Computed values

rock-salt ScP by DFT-PBEsol -> νH 0.231, isotropic aggregate VP 7.489 km s⁻¹, polycrystalline shear wave velocity 4.428 km s⁻¹, Debye temperature ΘD from the average sound velocity 555.9 K
GeSSe [No. 156], -0.5% [0001] uniaxial strain by PBE+D3(BJ) -> c44 11.46 GPa, νH 0.269
antifluorite Li2S [Fm-3m], at 3 GPa by DFT-PBEsol -> unit-cell edge length a 5.537 Å, theoretical density 1.797 g/cm³, average nearest-neighbor distance 2.398 Å, shortest center-to-vertex distance in the S coordination polyhedron 2.398 Å, d_max from S to its first coordination shell 2.398 Å, volume change -6.118 % [observed: Li2S (Fm-3m) at ambient pressure: density = 1.66 g/cm³; Li2S (fluorite, Fm-3m) at ambient pressure: a = 5.7 Å]
alpha-LiAlO₂ [No. 166] by PET-OMat-S (machine-learned potential) -> cell volume per atom 8 Å^3/atom [observed: LiAlO2 (P41212): volume = 10.52 Å³/atom (diffraction)]
GaAs by PBEsol on HSE06 bands + spin-orbit coupling -> electron mobility averaged over all directions at 300 K 9077 cm²/(V s), 300 K hole mobility μp, avg. over crystal directions 405.7 cm²/(V s) [observed: electron mobility = 8800 cm²/(V s) (sphalerite, 298 K), hole mobility = 400 cm²/(V s) (zincblende, 300 K, pure)]
NbMo3 [P2/m] by SevenNet-l3i5 (machine-learned potential) (remark: without LO-TO splitting) -> highest optical phonon frequency at Γ 231 cm-1
NaN₃ [No. 166] by WC -> wavenumber of the lowest-lying optical phonon at the Brillouin zone centre (negative if imaginary) 123.3 cm-1
TiSiC2 [P-4m2], -3% biaxial strain in the (110) plane, other dimensions held by GW (G0W0@PBE) -> calculated smallest direct gap 0.715 eV